First-principles data

rev-vdW-DF2 predicts that h-BN in P63/mmc (+1% uniaxial strain along [11-20]) has a cell parameter a of 2.515 Å, a unit-cell edge length c of 6.572 Å, a density of 2.276 g/cm3, a mean nearest-neighbour distance of 1.451 Å, a shortest B–X distance (X in the first shell) of 1.451 Å and a first-shell B bond distance (max.) of 1.459 Å. Experimentally, unstrained BN (h-BN, P63/mmc) has a density of 2.27 g/cm³. Experimentally, unstrained BN (hexagonal (h-BN), P63/mmc) has a = 2.504, c = 6.661 Å.

PBE gives Ni5Au3 in No. 139 a DOS within ~0.2 eV of EF of 1.492 states/eV per atom, a spin polarization around the Fermi energy of -73.71 % and a largest local spin magnetic moment μ_spin of 0.572 μB.

MACE-MPA-0 (machine-learned potential) gives CoTi2 in Fm-3m an atomic volume of 15.9 Å³/atom. As measured, CoTi2 (Fd-3m) has a volume of 12.70 Å³/atom (diffraction).

SevenNet-0 (machine-learned potential) gives Ga4AsSb3 in No. 160 a formation energy per atom of -0.17 eV per atom.

PBE gives MgCoO2 in No. 8 a shortest Co–X distance (X in the first shell) of 1.952 Å and a first-shell Co bond distance (max.) of 2.006 Å.

PBE predicts that CoPtSi2 in No. 4 has a shortest Pt–X distance (X in the first shell) of 2.437 Å and a first-shell Pt bond distance (max.) of 2.961 Å.

mBJ predicts that CaMgAsI in No. 25 (biaxially strained by +2% in the (001) plane) has a calculated smallest direct gap of 2.320 eV.

HSE06@PBE predicts that M'-type YTaO4 (initial space group P2/c) has a calculated bandgap energy of 5.93 eV. In experiments on YTaO4 (P2/c), the optical gap is 5.1 eV (at an unstated temperature, from absorption and luminescence, on a powder).